PET-OMat-S (machine-learned potential) predicts that TiSi (titanium monosilicide) in Cmmm, No. 65 has a cell volume per atom of 14.6 Å3/atom.

PBE predicts that CaAl2PbSi in P3m1 has a cell volume per atom of 24.4 Å3/atom.

PBE gives c-silicon a cell volume per atom of 20.4 Å3/atom. When Si (Fd-3m) is measured, the volume is 20.02 Å³/atom (298 K, diffraction).

MACE-MPA-0 (machine-learned potential) predicts that InN in F-43m has a cell volume per atom of 16.2 Å3/atom. In the lab, InN (P63mc) shows a volume of 15.39 Å³/atom (diffraction).

PET-OMat-S (machine-learned potential) gives IrPtSi2 in Pmn21 a cell volume per atom of 14.9 Å3/atom.

PBEsol gives Ta4N5 in I4/m, No. 87 a cell volume per atom of 11.0 Å3/atom.

PBE gives GaAl2P3 in P3m1 a cell volume per atom of 21.1 Å3/atom.

PET-OMAD-S+D3(BJ) (machine-learned potential) predicts that ordered Sc0.4In0.2Al0.4N in Cm, No. 8 has a cell volume per atom of 10.1 Å3/atom.

PBE gives Ni in Fm-3m a cell volume per atom of 10.9 Å3/atom. When Ni (Fm-3m) is measured, the volume is 10.94 Å³/atom (diffraction).

PBEsol predicts that SiO2 (silica) in P21, No. 4 (remark: doubtful: it relaxed to a cell whose proportions differ from the given one's by over 8%) has a cell volume per atom of 15.2 Å3/atom. In experiments on SiO2 (P3221), the volume is 12.56 Å³/atom (298 K, diffraction).

PBE predicts that ordered Sn0.5Si0.5O2 in Immm, No. 71 has a cell volume per atom of 10.3 Å3/atom.

PBE predicts that CoDySi in Pnma, No. 62 has a cell volume per atom of 16.4 Å3/atom. When it is measured, the volume is 16.86 Å³/atom (diffraction).

PBE gives Na (sodium) in Im-3m, No. 229 a cell volume per atom of 36.5 Å3/atom. In experiments on Na (Im-3m), the volume is 37.98 Å³/atom (78 K, diffraction).

PBE+D3(BJ) gives ordered YCI0.5Br0.5 in Cm, No. 8 a cell volume per atom of 22.6 Å3/atom.

SevenNet-l3i5 (machine-learned potential) predicts that AlScYLaO6 in I-4, No. 82 has a cell volume per atom of 11.9 Å3/atom.

PET-OMat-S (machine-learned potential) predicts that CaMgScGe2 in Cmmm has a cell volume per atom of 21.7 Å3/atom.

PET-OMAD-S+D3(BJ) (machine-learned potential) predicts that ordered In0.5Ga0.5As in Amm2, No. 38 has a cell volume per atom of 24.6 Å3/atom.

PBEsol predicts that Hg3CdZn2Te6 in Cm, No. 8 has a cell volume per atom of 32.0 Å3/atom.

PBE gives NiCoRu2Si8 in C2/m, No. 12 a cell volume per atom of 14.0 Å3/atom.

PBEsol gives ordered LuAl0.5Ga0.5B4 in Amm2, No. 38 a cell volume per atom of 9.8 Å3/atom.

SevenNet-0 (machine-learned potential) gives InGaAsN in Pmm2 a cell volume per atom of 19.7 Å3/atom.

PBE predicts that Al2InP3 in Imm2, No. 44 has a cell volume per atom of 22.5 Å3/atom.

PET-OMat-S (machine-learned potential) predicts that CdCa3N2I2 in Cmm2, No. 35 has a cell volume per atom of 29.4 Å3/atom.

PBE+D3(BJ) gives Ag2CuTeS3Cl in Cm, No. 8 a cell volume per atom of 22.5 Å3/atom.

PBEsol gives Co2NiSi6 in P-3m1 a cell volume per atom of 12.6 Å3/atom.

PET-OMat-S (machine-learned potential) predicts that NiPtLaSi2 in I4mm, No. 107 has a cell volume per atom of 17.6 Å3/atom.

GFN1-xTB (tight binding) gives Ga5AlP5As in P1 a cell volume per atom of 23.6 Å3/atom.

PBEsol gives L12 MnNi3 in Pm-3m, No. 221 a cell volume per atom of 10.8 Å3/atom. Measurements on MnNi3 (Pm-3m) find a volume of 11.60 Å³/atom (diffraction).

r2SCAN predicts that CdZnBeTe3 in Cc, No. 9 has a cell volume per atom of 28.4 Å3/atom.

PBE predicts that BaCs3 in Fm-3m, No. 225 has a cell volume per atom of 75.1 Å3/atom.

PBEsol gives Al6As2PSb3 in Pmm2, No. 25 a cell volume per atom of 25.5 Å3/atom.

PBE gives ordered Sc0.8Al0.1Ga0.1N in R-3m, No. 166 a cell volume per atom of 11.0 Å3/atom.